* Mo₃Zn₂O₈ in #198: HSE06 calculated smallest direct band-gap energy Eg,dir 2.30 eV; vs expt.: Mo3Zn2O8 (P63mc): smallest direct gap = 1.9 eV (single crystal, photoelectrochemical photocurrent spectrum)
* SnHg₃F₆ in #12: HSE06 calculated smallest direct band-gap energy Eg,dir 3.18 eV
* AlBe₂CuTe₄ in #82: HSE06 calculated smallest direct band-gap energy Eg,dir 2.38 eV, calculated Eg (with SOC) 2.12 eV
* SnCdLi₂S₄ in #121: HSE06 calculated smallest direct band-gap energy Eg,dir 2.99 eV; vs expt.: SnCdLi2S4 (Pmn21): optical gap = 3.26 eV (diffuse-reflectance spectroscopy)
* Ba₂OS in #129: HSE06 calculated smallest direct band-gap energy Eg,dir 3.24 eV
* ilmenite-type MnNiO₃: HSE06 calculated smallest direct band-gap energy Eg,dir 3.42 eV; vs expt.: MnNiO3 (rhombohedral, R-3): band gap = 2.2 eV (nanostructure, UV-visible absorption)
* La2MnPdO6 in R-3: HSE06 calculated smallest direct band-gap energy Eg,dir 2.18 eV
* BiLi₂Na in #225: HSE06 calculated smallest direct band-gap energy Eg,dir 1.06 eV
* Na₂KSb in #225: HSE06 calculated smallest direct band-gap energy Eg,dir 1.41 eV; vs expt.: band gap = 1.0 eV
* RbC₂O₂ in #123: HSE06 calculated smallest direct band-gap energy Eg,dir 3.89 eV
* KSiBO₄ in #33: HSE06 calculated smallest direct band-gap energy Eg,dir 6.96 eV
* ZnSrNa₂Sb₂ in #26: HSE06 calculated smallest direct band-gap energy Eg,dir 0.60 eV
* barium monoferrite (Fe₂BaS₄) in #87: HSE06 calculated smallest direct band-gap energy Eg,dir 2.60 eV
* WMg₃N₄ in #42: HSE06 calculated smallest direct band-gap energy Eg,dir 2.37 eV, calculated Eg (with SOC) 2.18 eV
* ZnAsP in #33: r²SCANh calculated smallest direct band-gap energy Eg,dir 2.47 eV, mass density 4.40 g/cc
* Li4Cu2SbAs in I-42d: HSE06 calculated smallest direct band-gap energy Eg,dir 1.20 eV, calculated Eg (with SOC) 0.99 eV
* P4O6S4 in I-4c2: HSE06 calculated smallest direct band-gap energy Eg,dir 5.19 eV
* tetragonal lanthanum vanadate: HSE06 calculated smallest direct band-gap energy Eg,dir 4.60 eV
* RbYbBr3 in Pnma: HSE06 calculated smallest direct band-gap energy Eg,dir 3.00 eV
* (NO2)BrF6 in C2/m: HSE06 calculated smallest direct band-gap energy Eg,dir 4.03 eV
* Cd₂RaAs₂ in #139: HSE06 calculated smallest direct band-gap energy Eg,dir 0.60 eV
* LuNd₃N₄ in #123: HSE06 (remark: 4f levels left out) calculated smallest direct band-gap energy Eg,dir 0.56 eV
* AuNa₂P in #63: HSE06 calculated smallest direct band-gap energy Eg,dir 0.81 eV, mass density 5.25 g/cc, decomposition energy (negative if stable) 7 meV/atom
* HfTl₂F₆ in #160: HSE06 calculated smallest direct band-gap energy Eg,dir 5.72 eV
* GaBiO₃ in #8: HSE06 calculated smallest direct band-gap energy Eg,dir 4.08 eV
* VAuO₃ in #12: HSE06 calculated smallest direct band-gap energy Eg,dir 1.67 eV
* Ti₃Y₂O₉ in #33: HSE06 calculated smallest direct band-gap energy Eg,dir 3.91 eV
* AlCd₂Cl₅ in #23: HSE06 calculated smallest direct band-gap energy Eg,dir 3.27 eV
* AuPO₃ in #20: HSE06 calculated smallest direct band-gap energy Eg,dir 3.44 eV
* Ga₂TeS₂ in #109: HSE06 calculated smallest direct band-gap energy Eg,dir 3.14 eV
* BiLaO₂Cl₂ in #99: PBEsol calculated smallest direct band-gap energy Eg,dir 2.67 eV
* Ba₂OBr₂ in #72: HSE06 calculated smallest direct band-gap energy Eg,dir 4.68 eV